Calculated properties

## InGaSeTe [R3m], -3% biaxial strain in the (0001) plane
PBE+D3(BJ) results
V/N: 29 Å3/atom

## orthorhombic ordered Ta0.5Nb0.5Sb [Imm2]
r2SCAN meta-GGA results
remark: doubtful: it includes the strain energy of another functional's geometry
heat of formation: -0.1 eV/atom

## hexagonal GaNbC2 [P63mc]
DFT (PBE) results
C13: 85.64 GPa
C33: 253.4 GPa
C44: 38.11 GPa
Poisson's ratio from the Hill-averaged bulk and shear moduli: 0.332
polycrystalline longitudinal sound velocity: 6.400 km s⁻¹
transverse elastic wave velocity in the polycrystal: 3.213 km s⁻¹

## calcite-type ScBO3 [R-3c]
HSEsol results
calculated energy band gap: 6.3 eV

## Nb2Mo2S5Se3 [P3m1], +0.8% biaxial strain in the (0001) plane
r2SCAN+D3(BJ) results
V/N: 20 Å3/atom

## monoclinic ordered Ga0.5Al0.5P0.75As0.25 [Pm], ε_biax = +3.6% in the (100) plane
DFT (PBEsol) results
remark: doubtful
low-frequency dielectric constant: 13

## Au6SnGe [Pmm2], -0.8% biaxial strain in the (001) plane
DFT (PBEsol) results
V/N: 18 Å3/atom

## cubic barium zirconate [Pm-3m], ε_[110] = -0.8%, uniaxial
vdW-DF-cx results
elastic strain energy: 0.693 meV/atom
uniaxial stress (tension positive): -1.876 GPa

## HfSiS [P4/nmm], +2% biaxial strain in the (001) plane
MACE-MPA-0 (machine-learned potential) results
frequency of the lowest Γ-point optical mode (negative values denote imaginary frequencies): 89.66 cm-1

## ordered BiAsSe1.5Te0.5S, 2D sheet, in the Bi2Sb2Se3TeS2 lattice
DFT (PBE) results
VBM depth below vacuum: 5.6 eV

## Mo4S5Se3 [P3m1], -2.4% biaxial strain in the (0001) plane
SCAN results
m_e*: 0.62 m_e

## SnSSe, 2D sheet, strained +1.2% along both in-plane axes
r2SCAN meta-GGA results
elastic strain energy: 3.059 meV/atom
mean in-plane stress (σ_xx + σ_yy)/2 (negative in compression): 1.044 N/m

## orthorhombic FeHf2NbO8 [Cmm2]
TPSS results
largest local magnetic moment (spin contribution): 2.699 Bohr magnetons

## ZnSnPBi [Pmm2]
DFT (PBEsol) results
V/N: 28 Å3/atom

## α-cristobalite-like carbon dioxide
DFT (PBEsol) results
directionally averaged hole effective mass (harmonic mean): 1.403 m_e

## monoclinic Ba2LaNbO6 [C2/m], ε_biax = -3% in the (100) plane
HSE06@PBE results
calculated E_g (direct): 5.173 eV

## half-Heusler ScPdSb [F-43m]
r2SCAN meta-GGA results
G_H: 50.36 GPa
Young's modulus (Voigt–Reuss–Hill average): 130.8 GPa
C11: 160.0 GPa
C12: 82.39 GPa
C44: 59.95 GPa

## HfZr3O8 [P4/mmm], at 2.5 GPa
DFT (PBEsol) results
change in cell volume: -0.936 %

## monoclinic FeCoB [Cm]
DFT (PBE) results
density ρ: 7.844 g/cm^3
mean nearest-neighbour distance: 2.113 Å
unit-cell parameter a: 7.151 Å
lattice constant b: 4.202 Å
length of lattice vector c: 7.078 Å
lattice angle β of the conventional cell: 90.11 degrees

## tetragonal TiNbCu3 [I4mm], under biaxial strain of +1.5% in the (001) plane, other dimensions fixed
DFT (PBEsol) results
mean nearest-neighbour distance: 2.581 Å
minimum first-shell distance around Cu: 2.526 Å
distance from Cu to its farthest first-shell neighbor: 3.220 Å

## Mn3Ni3AsP2 [P-6]
r2SCAN meta-GGA results
remark: not the ground state; doubtful: it includes the strain energy of another functional's geometry
heat of formation: -0.5 eV/atom

## cubic RbTl2Bi [Fm-3m]
DFT (PBE) results
V/N: 36 Å3/atom

## orthorhombic Ag11CuSn4 [Fmm2], ε_biax = -1.5% in the (010) plane
DFT (PBE) results
V/N: 19 Å3/atom

## Sn2WMoSe8 [Imm2]
r2SCAN meta-GGA results
electronic density of states near the Fermi level (within about 0.4 eV): 0.186 states/eV per atom

## Si6C5Ge [Cm], +3% shear strain between [100] and [010]
PET-OMAD-S (machine-learned potential) results
elastic strain energy: 3.256 meV/atom
τ: 2.892 GPa

## 2H β-gallium selenide
GW (G0W0 from PBE) results
calculated energy band gap: 1.7 eV
measured: band gap 2.0 eV

## orthorhombic ordered Ta0.5Nb0.5P [Imm2], ε_biax = +1% in the (001) plane
PET-OMAD-S (machine-learned potential) results
remark: without LO-TO splitting
ω_max(Γ): 375 cm-1

## BaTiAu4Al4 [P4mm]
PET-OMat-S (machine-learned potential) results
C44: 1.06 GPa
Poisson's ratio from the Hill-averaged bulk and shear moduli: 0.455

## 3C-silicon carbide
Tersoff (force field) results
energy relative to the Cm phase: -469.1 meV/atom

## orthorhombic SnSi2Ge3 [C222], under biaxial strain of +2% in the (001) plane, other dimensions fixed
HSE06@PBE results
calculated E_g (direct): 0.698 eV

## MgZnSi2O6 [Cm]
DFT (PBE) results
V/N: 11 Å3/atom

## orthorhombic Cs2CdSnBr5Cl [Amm2]
MACE-MPA-0 (machine-learned potential) results
heat of formation: -1.4 eV/atom